Simulation summary

| Crystal | Symmetry | Case | Functional | E_vac − EF [eV] | experiment |
|---|---|---|---|---|---|
| iron cobalt germanide Fe2CoGe | Pmmn, no. 59 | (021)-oriented surface | r2SCAN | 4.6 | - |
| barium aluminum germanide BaAl2Ge2 | P-3m1, no. 164 | (20-21)-oriented surface | r2SCAN | 2.8 | - |
| Ni3B | Pnma | (010) surface, no spin | r²SCAN+rVV10 | 4.4 | - |
| Na4CuO3 | Cc | (010) surface | r2SCAN | 2.9 | - |
| TiTaN2 | P4/mmm | (110) surface | r2SCAN | 2.9 | - |
| scandium vanadium boride ScVB4 | P6/mmm, no. 191 | (11-24)-oriented surface | r2SCAN | 4.0 | - |
| nickel hafnium germanide Ni2HfGe | Fm-3m, no. 225 | (331)-oriented surface, spin-paired calculation | r2SCAN | 4.4 | - |
| SrRh2Ga2 intermetallic | Fddd, no. 70 | (111)-oriented surface | r2SCAN | 3.1 | - |
| barium oxide Ba3O | R-3, no. 148 | (10-11)-oriented surface | r2SCAN | 2.3 | - |
| Sc2Hf3N4 | P-3m1 | (10-14) surface | r2SCAN | 2.5 | - |
| Sr2Ga intermetallic | Pnma, no. 62 | (001)-oriented surface | r²SCAN+rVV10 | 2.8 | - |
| antiperovskite La3AlN | Pm-3m | (210) surface | r²SCAN+rVV10 | 2.7 | - |
| Zr2Mn3Ni intermetallic | R-3m, no. 166 | (20-25)-oriented surface | r2SCAN | 3.7 | - |
| EuMoO4 | I41/a | (112) surface | r²SCAN+U+rVV10 | 4.1 | - |
| tantalum niobium carbide Ta2NbC2 | R-3m, no. 166 | (01-15)-oriented surface | r2SCAN | 4.0 | - |
| Nb6IrGa intermetallic | Pm-3, no. 200 | (111)-oriented surface | r2SCAN | 3.9 | - |
| MnCo5Ga4 intermetallic | P4/mmm, no. 123 | (105)-oriented surface | r2SCAN | 4.5 | - |
| calcium palladium arsenide CaPd4As2 | P42/mnm, no. 136 | (201)-oriented surface | r2SCAN | 4.3 | - |
| ZrTi2N | Cmmm | (100) surface | r2SCAN | 4.2 | - |
| barium aluminum germanide Ba2AlGe2 | Immm, no. 71 | (231)-oriented surface | r2SCAN | 2.7 | - |
| (102) beryllium diphosphide surface | I41/amd, no. 141 | - | r2SCAN | 5.3 | - |
| (001) Ni4Ge3Si surface | P21/m, no. 11 | spin-paired calculation | r2SCAN | 4.5 | - |
| BaPtIn2 intermetallic | Cmcm, no. 63 | (130)-oriented surface | r2SCAN | 3.4 | - |
| Ca3Pd2Bi3 | Cmcm | (170) surface | r²SCAN+rVV10 | 3.6 | - |
| Fe4Co5 | I4/mmm | (110) surface | r2SCAN | 4.9 | - |
| La2MgNi2 intermetallic | P4/mbm, no. 127 | (211)-oriented surface, spin-paired calculation | r2SCAN | 2.9 | - |
| AgAsSe | Pnma | (010) surface | r2SCAN | 5.2 | - |
| La5Pb4 intermetallic | Pnma, no. 62 | (010)-oriented surface | r²SCAN+rVV10 | 4.2 | - |
| 1T-TaS2 | P-3m1 | (0001) surface | r2SCAN | 5.2 | TaS2 (P-3m1): work function = 5.2 eV |
| HfMnFe4 intermetallic | F-43m, no. 216 | (100)-oriented surface | r2SCAN | 4.2 | - |
| Cu6Al5 intermetallic | Cmm2, no. 35 | (100)-oriented surface | r2SCAN | 4.7 | - |
| La2Al2Sn intermetallic | P4/mbm, no. 127 | (301)-oriented surface | r2SCAN | 3.3 | - |